According to rVV10, ordered Zr₀.₅Hf₀.₅S₁.₅Te₀.₅ in P3m1, No. 156 ((0001) plane strained biaxially by -1%) has a volume of 24.9 Å³/atom.
At the HSE06+D3(BJ) level, Eu2GaAl in R3m (remark: without LO-TO splitting) shows a top optical phonon of 321 cm-1.
According to r2SCAN+SOC, BaCaAuGa in R3m has an energy of formation of -0.59 eV/atom.
At the HSE06+D3(BJ) level, magnesium metastannate in P2₁/m, No. 11 ((001) plane strained biaxially by +1.5%) (remark: without LO-TO splitting) shows a top optical phonon of 780 cm-1.
At the DFT (r2SCAN) level, SnC in P3m1 (+0.8% biaxial strain in the (0001) plane) shows a lowest optical phonon at the zone centre (negative if imaginary) of 37.93 cm⁻¹.
At the DFT-LDA level, IrMgZn in I4mm, No. 107 shows a density of states within about 0.2 eV of the Fermi level of 0.248 states/eV per atom, a mean Fermi velocity of 7.626 10⁵ m/s, a Drude plasma energy (mean over directions) of 5.176 eV, a Drude plasma energy (in the basal plane) of 4.704 eV, a Drude plasma energy (along c) of 6.010 eV and a resistivity times mean free path, ρλ (mean over directions) of 14.33 10⁻¹⁶ Ω m².
According to PET-MAD-S 1.6 (machine-learned potential), Al₂MgSe₄ in I4̄2m, No. 121 has a volume of 25.2 Å³/atom.
According to r2SCAN+rVV10+SOC, Be₆CdS₇ in R3m, No. 160 (remark: doubtful: it includes the strain energy of another functional's geometry) has an energy of formation of -1.16 eV/atom.
At the hybrid DFT (HSE06) level, lithium indium sulfide in P4̄m2, No. 115 shows a theoretical band gap of 3.00 eV. As measured, LiInS2 (Pna21) has a band gap of 3.54 eV (single crystal).
According to DD-RSH-CAM, Al₂O₆ScY in R3̄, No. 148 has a theoretical smallest direct gap of 8.422 eV.
At the r2SCAN+D3(BJ)-ATM level, AlCaNO in Pmc2₁, No. 26 shows a mean electron mass of 0.39 m_e.
At the DFT (PBEsol) level, K₄O₅Pd₂S in Cm, No. 8 (remark: doubtful) shows a mean electron mass of 4.06 m_e.
At the r2SCAN+rVV10 level, gallium niobate in I4₁md, No. 109 shows a mean electron mass of 1.15 m_e.
According to hybrid DFT (HSE06), Ir₅Pt in Cmmm, No. 65 (+2% equibiaxial strain in (001), other strain components zero) has a lowest optical phonon at the zone centre (negative if imaginary) of 93.36 cm⁻¹.
According to MACE-MPA-0 (machine-learned potential), Cd₃Se₂Te₄Zn₃ in Cm, No. 8 has a volume of 31.0 Å³/atom.
According to DFT-LDA, HfSnZr in P4/nmm, No. 129 has a theoretical band gap of 0.00 eV.
According to rVV10, C₂CuN₂O₂ in P1̄, No. 2 (remark: not the ground state) has an energy of formation of -0.33 eV/atom.
According to PET-MAD-S 1.6+D3(BJ) (machine-learned potential), ordered GaBr₀.₇₅Cl₀.₂₅ in Cm, No. 8 (remark: doubtful: it relaxed to a cell whose proportions differ from the given one's by over 8%) has an energy of formation of -0.78 eV/atom.
At the DFT (r2SCAN) level, ordered Cd₀.₂₅Zn₀.₇₅Se₀.₂₅Te₀.₇₅ in R3m, No. 160 shows a theoretical band gap of 1.36 eV.
According to r2SCAN+rVV10, Z-phase CrNTa in P4/nmm, No. 129 ((001) plane strained biaxially by +0.75%) has a density of states within about 0.2 eV of the Fermi level of 0.357 states/eV per atom, an energy relative to the unstrained cell of 3.030 meV/atom and a mean in-plane stress, positive in tension of 5.914 GPa.
According to DFT (r2SCAN), MoPt₅ in Cmmm, No. 65 has a density of states within about 0.2 eV of the Fermi level of 1.049 states/eV per atom.
At the DFT (r2SCAN) level, Pt₃W in Pm3̄m, No. 221 (using the WNi₃ cell parameters) shows a mean distance to the nearest neighbour of 2.554 Å and a mean distance from the Pt site to its 12 nearest neighbours of 2.554 Å.
According to DFT (PBEsol), Al₂Ni in P3̄m1, No. 164 has a resistivity from phonons at 300 K (in the basal plane) of 7.109 μΩ cm, a resistivity from phonons at 300 K (along c) of 6.950 μΩ cm, an electron-phonon coupling constant λ of 0.264 and an electrons' mean free path at 300 K of 14.63 nm.
At the hybrid DFT (HSE06) level, molybdenum sesquioxide in R3̄c, No. 167 (uniaxial strain ε = +1% along [112̄0]) shows a density of states within about 0.2 eV of the Fermi level of 0.107 states/eV per atom.
According to hybrid DFT (HSE06), In4AlAs5 in I-4m2 has a theoretical smallest direct gap of 0.762 eV and a hole mass (harmonic mean over directions) of 0.111 m_e.
According to rVV10, GeBi2Te4 in R-3m (+0.75% uniaxial strain along [1-100]) has an energy relative to the unstrained cell of 0.294 meV/atom and a uniaxial stress, positive in tension of 0.376 GPa.
At the evGW@r2SCAN level, Al₇As₂P₂Sb₃ in I4̄m2, No. 119 shows a theoretical band gap of 1.66 eV.
At the PET-OMAD-S (machine-learned potential) level, BeCd2Se3 in P3m1 shows a bulk modulus of 56 GPa.
According to hybrid DFT (HSE06), bismuth niobate in Pbcn, No. 60 has a theoretical smallest direct gap of 3.764 eV. In experiments on BiNbO4 (P-1), the band gap is 3.36 eV (powder, diffuse reflectance).
At the DFT (PBEsol) level, Rh2Ni4In2BC in I4/mmm shows a theoretical band gap of 0.00 eV.
According to DFT (r2SCAN), AsB₄PSb₂ in I4̄2m, No. 121 ((001) plane strained biaxially by -1.5%) has a strain normal to the (001) plane of 0.751 %.
According to hybrid DFT (HSE06), Al₅N₂Sb₃ in Imm2, No. 44 has a volume of 19.5 Å³/atom.